First-principles data

| formula | symmetry | case | functional | result | expt. |
|---|---|---|---|---|---|
| MgCrN2 | R-3m | - | HSE06 hybrid DFT | calculated band gap E_g 0.21 eV | - |
| Mo2C | I41/amd | - | r2SCAN meta-GGA | ρ 9.18 g/cm3; cohesive energy per atom 6.35 eV atom⁻¹; N(E_F) 0.424 per eV per atom | Mo2C (hexagonal close-packed, P63/mmc): density 9.18 g/cm³; Mo2C (β, hexagonal, P63/mmc): cohesive energy 7.18 eV per atom (atomization energy from thermochemical data at 298 K) |
| BiGaO3 | #62 | - | r2SCAN meta-GGA | bulk modulus B 185 GPa | - |
| BaGa5Si3 | #129 | - | r2SCAN meta-GGA | calculated band gap E_g 0.00 eV | - |
| HfCrAs | #62 | - | DFT (PBEsol) | bulk modulus B 162 GPa | - |
| Bi2Mg10Te7 | C2 | (31-1) surface | r2SCAN+rVV10 | surface formation energy 0.52 J m⁻² | - |
| Co2VSi | #194 | - | r2SCAN meta-GGA | bulk modulus B 215 GPa | - |
| In2SnO5 | Cc | - | r2SCAN+rVV10 | heat of formation -1.88 eV atom⁻¹ | - |
| cubic Y2O3 | Ia-3 | - | diffusion Monte Carlo on cohesion (with LDA's fixed nodes) | cohesive energy E_coh from diffusion quantum Monte Carlo 7.30 eV atom⁻¹ | cohesive energy 7.21 eV per atom (with the zero-point motion left in, extrapolated to 0 K, from enthalpies of formation and atomisation) |
| YSi2 | R-3m | - | r2SCAN meta-GGA | calculated band gap E_g 0.00 eV | YSi2 (phase not stated): band gap 0 eV (metallic, no gap) |
| Sc3Ni4Pd8In | #139 | - | r2SCAN meta-GGA | largest local moment 0.48 μB; volume magnetization μ_0M 0.09 T; unsigned degree of spin polarisation at E_F 67 %; energy advantage of parallel spin alignment over the best alternative arrangement 17 meV per magnetic atom | - |
| YCoMnO5 | Pbam | - | r2SCAN+U | ρ 5.47 g/cm3; energy relative to the most stable decomposition products 77 meV/atom | - |
| GaTi2SiN5 | #15 | - | r2SCAN meta-GGA | calculated direct band gap 1.52 eV | - |
| Sc3TiMnP5 | #160 | - | r2SCAN+rVV10 | largest local moment 3.40 μB; volume magnetization μ_0M 0.00 T; unsigned degree of spin polarisation at E_F 0.00 %; energy advantage of parallel spin alignment over the best alternative arrangement -93 meV per magnetic atom | - |
| BaSe3 | #113 | - | r2SCAN meta-GGA | bulk modulus B 33 GPa | - |
| TiCu2 | I4/mmm | - | r2SCAN meta-GGA | magnetic moment 0.00 μB per atom | - |
| Cd2(SeO3)(SeO4) | #8 | - | r2SCANh | volume per atom 15.8 A^3/atom | - |
| layered LiTiO2 | - | - | r2SCAN meta-GGA | heat of formation -2.84 eV atom⁻¹ | - |
| Ca3RuO6 | #148 | - | r2SCAN meta-GGA | volume per atom 13.7 A^3/atom | - |
| SrLaMn3Pd9Sb3P4 | P-6 | - | r2SCAN meta-GGA | volume per atom 18.0 A^3/atom | - |
| Cu2FeAlRh2O7 | #160 | - | r2SCAN+U+rVV10 | heat of formation -1.43 eV atom⁻¹ | - |
| TaCo2As3 | #31 | - | r2SCAN+rVV10 | ρ 9.97 g/cm3; energy relative to the most stable decomposition products 39 meV/atom; cohesive energy per atom 4.94 eV atom⁻¹; N(E_F) 0.31 per eV per atom | - |
| InRuO4 | P2/c | - | r2SCAN meta-GGA | magnetic moment 0.00 μB per atom | - |
| ScNi2Ge2 | #139 | - | r2SCAN meta-GGA | volume per atom 14.9 A^3/atom | - |